First-principles data

r²SCAN gives Er1 In1 Zn1 (P63mc) a V/N of 22 A^3/atom.
PBEsol gives Be3 O18 Sc2 Si6 (P6/mcc) a V/N of 13 A^3/atom.
Experimentally, O7 Si2 Y2 (P21/m) has a volume of 12.79 Å³/atom (diffraction). r2SCAN+rVV10 gives O7 Si2 Y2 (C2/m) a V/N of 13 A^3/atom.
r2SCAN+rVV10 gives Hg2 Mg1 Se3 (Imm2) a V/N of 28 A^3/atom.
r2SCAN+rVV10 predicts that Cs2 Se4 Sn1 Zn1 (C2/c) has a V/N of 33 A^3/atom.
r²SCAN gives ErCu4Ag (F-43m) a V/N of 15 A^3/atom.
r²SCAN gives Sc7C2O6 (R-3m) a V/N of 12 A^3/atom.
r²SCAN gives Li1 O6 Ta1 W1 (P42nm) a V/N of 11 A^3/atom.